Computed values

1. Ge3C2S2 [P3]: PBEsol average volume per atom 18.8 Å³ per atom
2. Ti3HfCP3 [No. 160]: PET-MAD-S 1.6 (machine-learned potential) bulk elastic modulus 162 GPa
3. In5GaSbAs5 [P3m1]: optB88-vdW average volume per atom 30.0 Å³ per atom
4. Na3MoF6 [Fm-3m], at 15 GPa: PBEsol average volume per atom 12.2 Å³ per atom
5. CaCl2 [No. 225]: GW (G₀W₀@PBE) calculated E_g 7.57 eV; vs measured: CaCl2 (Pnnm): band gap = 10.5 eV (single crystal, XPS and quantum yield)
6. SnCdSe2 [No. 123]: PET-OMAD-S (machine-learned potential) average volume per atom 24.1 Å³ per atom
7. TlGaBi2 [No. 123], -1% biaxial strain in the (001) plane: PBEsol lattice parameter along the a axis 4.665 Å, c-axis length 5.051 Å, ρ_calc 10.46 g/cc, mean NN distance 3.298 Å, minimum first-shell distance around Tl 3.298 Å, first-shell Tl bond distance (max.) 3.438 Å
8. Na2TaNbO6 [No. 148]: PBE ΔE_f -2.60 eV per atom
9. β-TiBr3, +1.2% biaxial strain in the (0001) plane: PBE+D3(BJ) lattice parameter along the a axis 6.632 Å, c-axis length 5.884 Å, ρ_calc 4.262 g/cc, mean NN distance 2.561 Å, minimum first-shell distance around Ti 2.561 Å, first-shell Ti bond distance (max.) 2.561 Å; vs measured: unstrained TiBr3 (P63/mcm): a = 6.595, c = 6.095 Å (powder); unstrained TiBr3 (rhombohedral, R-3): density = 4.24 g/cm³ (X-ray diffraction)
10. ZrS2 [P42/nmc]: PBE+D3(BJ) ΔE_f -1.49 eV per atom; vs measured: ZrS2 (P-3m1): formation enthalpy = -135.3 kcal/mol (298 K)
11. CaCuSi [P-62m]: PBE DOS within ~0.2 eV of E_F 0.506 states/eV per atom
12. TaNbAl6 [C2/m], +2.4% uniaxial strain along [001]: CHGNet 0.3.0 (machine-learned potential) average volume per atom 16.1 Å³ per atom